Simulation summary

Task: estimate the r2SCAN+rVV10 result for C7H7NO2 (P21).
Answer: E<sub>form</sub> -0.3 eV per atom

Q: What does r2SCAN give for triclinic B4 Lu1 O12 Sc3 (P-1)?
A: The E<sub>form</sub> is -3.3 eV per atom.

Task: estimate the r2SCAN result for tetragonal Ca3 In5 Ni2 (P4/mbm).
Answer: E<sub>form</sub> -0.4 eV per atom

Task: estimate the r2SCAN+rVV10 result for rhombohedral Er3 Pu1 Rb3 S8 (R-3m).
Answer: E<sub>form</sub> -2.1 eV per atom

Task: estimate the r2SCAN+U+rVV10 result for C4H14N2O10S2V (P-1).
Answer: E<sub>form</sub> -0.9 eV per atom

Q: What does r2SCAN give for Zr2PtGa2 (P4/mbm)?
A: The E<sub>form</sub> is -0.9 eV per atom.

Q: What does r2SCAN give for orthorhombic V5 Zn1 (Cmmm)?
A: The E<sub>form</sub> is 0.0 eV per atom.

Experiment gives PbWO4 (I41/a) a formation enthalpy of -1121 kJ/mol (298 K, Kubaschewski's thermochemical tables).
Task: estimate the r2SCAN result for stolzite (lead(II) tungstate).
Answer: E<sub>form</sub> -2.1 eV per atom

Task: estimate the r2SCAN+rVV10 result for rhombohedral O7 Pa1 Rb12 (R-3).
Answer: E<sub>form</sub> -1.6 eV per atom

Task: estimate the r2SCAN+rVV10 result for triclinic As2 Rb1 Se4 (P-1).
Answer: E<sub>form</sub> -0.5 eV per atom

Q: What does r2SCAN give for orthorhombic Al1 Ta2 Zn1 (Amm2)?
A: The E<sub>form</sub> is -0.2 eV per atom.

Q: What does r2SCAN give for Pd3Pt7Cu2 (P2/m)?
A: The E<sub>form</sub> is 0.0 eV per atom.

Q: What does r2SCAN give for Au7Al5 (C2/m)?
A: The E<sub>form</sub> is -0.3 eV per atom.

Task: estimate the r2SCAN result for trigonal Ge4 O7 Rb2 (P-3m1).
Answer: E<sub>form</sub> -1.8 eV per atom

Q: What does r2SCAN give for Y2PdCu4Ga3 (P-4m2)?
A: The E<sub>form</sub> is -0.5 eV per atom.

Task: estimate the r2SCAN result for rhombohedral Ba(BF<sub>4</sub>)<sub>2</sub> (barium tetrafluoroborate) (R-3m).
Answer: E<sub>form</sub> -3.5 eV per atom